First-principles data

PBEsol gives B₂CCaPt₂ (I4/mmm, no. 139) (in the SrPt₂B₂C lattice) a DOS within ~0.2 eV of E_F of 0.140 states/eV per atom, a directionally averaged bare plasma frequency of 3.419 eV, a bare in-plane plasma frequency ω_p,ab of 3.375 eV, an intraband plasma frequency ω_p (E ∥ c) of 3.507 eV, a direction-averaged ρλ of 29.08 10⁻¹⁶ Ω m² and a resistivity–mean free path product in the basal plane of 30.16 10⁻¹⁶ Ω m².
vdW-DF gives AsBr₂Cd₂S₄Sb (Cm, no. 8) (remark: doubtful: the cell and its end members may not have kept one structure) a CdAsS₂Br–CdSbS₂Br mixing energy (C2/m endmembers as reference) of 2.495 meV per atom.
PBEsol predicts that BaMnGe (P4/nmm) (at 2 GPa) has a DOS within ~0.2 eV of E_F of 0.929 states/eV per atom, a spin polarization P close to the Fermi level of -35.13 % and a largest local spin magnetic moment μ_spin of 2.311 Bohr magnetons. In experiments on BaMnGe (P4/nmm) at ambient pressure, the ordered moment is 3.7 μB (for Mn, by neutron diffraction).
vdW-DF2 predicts that SrAu2GaSn (I-4m2) (remark: doubtful: it relaxed to a cell whose proportions differ from the given one's by over 8%) has a ΔE_f of -0.54 eV/atom.
r2SCAN gives Cl₆RbRe (R3̄, no. 148) (biaxially strained by +0.5% in the (101̄0) plane) an atomic volume of 27.2 Å^3/atom.
r2SCAN gives GeRu₂Ti (P4/mmm, no. 123) a single-crystal elastic constant C44 of 118.8 GPa, a Poisson's ratio (Voigt–Reuss–Hill average) of 0.288, a longitudinal sound speed in the polycrystalline material of 6.467 km/s, a transverse elastic wave velocity in the polycrystal of 3.530 km/s and a Θ_D (elastic) of 488.0 K. When GeRu2Ti (Fm-3m) is measured, the Debye temperature is 487 K (polycrystal, calorimetric, low-temperature heat capacity).
optPBE-vdW predicts that AuI₄Rb₅ (I4/mmm, no. 139) (+1.5% biaxial strain parallel to (001), zero out-of-plane strain) has a theoretical electronic band gap of 3.08 eV.
r2SCAN gives ordered CaGa₀.₅Al₀.₅ (Cmcm, no. 63) a DOS within ~0.2 eV of E_F of 0.574 states/eV per atom.